Simulation summary

BaLa2O2 [I4/mmm, No. 139], in the BaY2O2 lattice / HSE06 / calculated band gap Eg: 0.00 eV
HFeO2 [P1] / MN15 / calculated band gap Eg: 5.13 eV
BaNiO3 [P63mc], +3% uniaxial strain along [11-20], other dimensions held / HISS / calculated band gap Eg: 3.80 eV
AuCuF6 [R-3], +4.5% shear strain between [0001] and [11-20] / PBEsol+DMFT / calculated band gap Eg: 0.00 eV
HgS [P63mc], on the lattice of HgSe / CAM-B3LYP / calculated band gap Eg: 2.55 eV [experiment: unstrained HgS (phase not stated): band gap = 2.0 eV (pigment vermilion)]
Ni3Pb [P63/mmc] / PBEsol / calculated band gap Eg: 0.00 eV
hcp Ir [P63/mmc, No. 194], +1.2% equibiaxial strain in (11-20) / LDA / calculated band gap Eg: 0.00 eV [experiment: unstrained Ir (Fm-3m): band gap = 0 eV (a metal, no gap)]
ordered InAs0.2Sb0.8 [I-4m2, No. 119], in the Ga5AsSb4 lattice / r2SCAN / calculated band gap Eg: 0.76 eV
infinite-layer LaNiO2, biaxially strained by -3% in the (100) plane, cell otherwise fixed / HSE06 / calculated band gap Eg: 0.00 eV
InSe2Y [R3m, No. 160] / r2SCAN / calculated band gap Eg: 0.86 eV
Al3AsPSb [Cm, No. 8] / HSE06 / calculated band gap Eg: 1.49 eV
PdF2-type F2Mg, under 2 GPa / HSE06 / calculated band gap Eg: 9.57 eV [experiment: F2Mg (P42/mnm) at ambient pressure: band gap = 12.4 eV (reflectance)]
tetragonal perovskite BaO3Ti, biaxially strained by -2.4% in the (110) plane, cell otherwise fixed / HSE06 / calculated band gap Eg: 3.31 eV [experiment: unstrained BaO3Ti (tetragonal, P4mm): band gap = 3.2 eV (approximate)]
Al2N6Sc3Y [P-3m1, No. 164] / TASK / calculated band gap Eg: 0.96 eV
As2CsMg3PZn [Pmm2, No. 25] / LAK / calculated band gap Eg: 1.65 eV
Br6RhSc [C2, No. 5], in the RhAlBr6 lattice / N12 / calculated band gap Eg: 1.55 eV